DFT results

Compound; Space group; Functional; Atomic volume [A^3/atom]; experiment
V₅B₆; Amm2; r2SCAN meta-GGA; 8.6; -
antiperovskite Ca₃SnO; -; DFT (PBEsol); 21.8; volume 22.59 Å³/atom (diffraction)
hexagonal zirconium(II) oxide; -; r2SCAN meta-GGA; 12.9; ZrO (Fm-3m): volume 12.33 Å³/atom (diffraction)
Zn₂SiO₄ (zinc orthosilicate); Fd3̄m; r2SCAN meta-GGA; 9.6; Zn2SiO4 (R-3): volume 12.42 Å³/atom (diffraction)
RaAcFe₂O₅; P4/mmm; r2SCAN meta-GGA; 14.2; -
Fe5Co4B2; I41/amd; r2SCAN meta-GGA; 10.2; -
Ti₆SnN₃; Cmc2₁; r2SCAN meta-GGA; 13.0; -
LaRuSi; P4/nmm; r2SCAN meta-GGA; 21.6; volume 20.92 Å³/atom (diffraction)
Mg₂Ti₂Cu₂O; I4/mmm; r2SCAN meta-GGA; 15.6; -
Mg2Ir2Si; Immm; DFT (PBEsol); 16.5; -
Mg₄As₂O₉; P3̄c1; r2SCAN meta-GGA; 9.8; -
Zn₂InSbO₆; R3; r2SCAN meta-GGA; 11.3; -
ordered Zr₀.₂₅Ti₀.₇₅Re; Im3̄m; DFT (PBEsol); 15.4; -
Y₂HTe; P6₃mc; r2SCAN+rVV10; 23.2; -
L12 ZrAl3; Pm-3m; r2SCAN meta-GGA; 17.1; ZrAl3 (I4/mmm): volume 17.28 Å³/atom (diffraction)
orthorhombic BeSiN2; Pna21; r2SCAN+rVV10; 8.3; volume 8.36 Å³/atom (diffraction)